Computed values

Formula; Symmetry; System; measured; Functional; Remark; Result
CaZrO2I2; P4mm; -; -; PBE+D3(BJ); -; atomic volume 22.0 Å^3/atom
Ge4SSe3; Pmm2; -; GeS0.25Se0.75 (alloy, Pnma): band gap = 1.27 eV (nanostructure, diffuse reflectance); LDA; -; calculated E_gap 0.35 eV
TaO2F; P42/mmc; at 4.5 GPa; -; PET-MAD-S 1.6 (machine-learned potential); -; atomic volume 14.6 Å^3/atom
BiSb3Te6; -; ultrathin sheet; -; GLLB-SC; -; reciprocal of the direction-averaged inverse hole effective mass 0.724 m_e
Ba2P; R-3m; -; -; LDA; -; formation enthalpy -0.84 eV per atom
TiSiO4; F-43m; -; -; PBEsol; -; "modulus of rigidity (Hill average) 26.10 GPa; E_Hill 72.87 GPa; elastic stiffness coefficient c11 139.8 GPa; elastic stiffness coefficient c12 105.2 GPa; elastic stiffness coefficient c44 34.39 GPa"
MgZnW2O8; P2; at 4 gigapascals; -; MACE-MPA-0 (machine-learned potential); -; atomic volume 11.2 Å^3/atom
kappa-Al2O3; -; +2.4% (010) biaxial strain; -; r²SCAN; -; "longest Al–neighbour distance in the first coordination sphere 2.276 angstrom; relative change in the (010) interplanar spacing -1.759 %"
2H-PbI2; P-3m1; -1.5% (0001) biaxial strain; PbI2 (P-3m1): highest zone-centre phonon = 93.97 cm⁻¹ (film, Raman spectroscopy); PBE+D3(BJ); without LO-TO splitting; highest-frequency Γ mode without LO–TO splitting 116 cm-1
Hf3Zr5N8; P-6m2; 12% unlike-species pairs, P-6m2 ordering; -; revTPSS; -; N(E) within ~0.4 eV of EF 0.260 states/eV per atom
Ru5Cu2Al7; P4/mmm; -; -; PET-OMat-S (machine-learned potential); -; atomic volume 13.5 Å^3/atom
CdMgV2O7; C2; -; -; LDA; -; formation enthalpy -2.53 eV per atom
CuAlSiSe4; I-4; -; -; PBE; without LO-TO splitting; highest-frequency Γ mode without LO–TO splitting 398 cm-1
AgCd; P4/mmm; -; AgCd (Pm-3m): volume = 18.46 Å³/atom (diffraction); r²SCAN; doubtful: it relaxed to a cell whose proportions differ from the given one's by over 8%; atomic volume 18.8 Å^3/atom
HfSn2GeO8; Cmm2; -; -; LDA; -; formation enthalpy -2.44 eV per atom
La5YO9; P3m1; -2.4% biaxial strain in the (0001) plane; -; PBE; -; calculated lowest direct bandgap 3.912 eV